DFT results

compound  space group  system  method  remark  result  observed
NbWS4  -  sheet  DFT-LDA  -  work function 6.2 eV  -
RuCo7  P4/mmm  -  DFT-LDA  -  net moment 1.0 μB per atom  -
tetragonal ordered Zr0.5Ti0.5O2  I-4m2, No. 119  ε_biax = +1.5% in the (001) plane  DFT (PBE)  without LO-TO splitting  top optical phonon 604 cm⁻¹  unstrained Zr0.5Ti0.5O2 (alloy, Pbcn): highest zone-centre phonon 799 cm⁻¹ (Raman spectroscopy)
tetragonal Nb2MnB2  P4/mbm, No. 127  ferromagnetic  DFT (PBEsol)  -  theoretical band gap 0.0 eV  -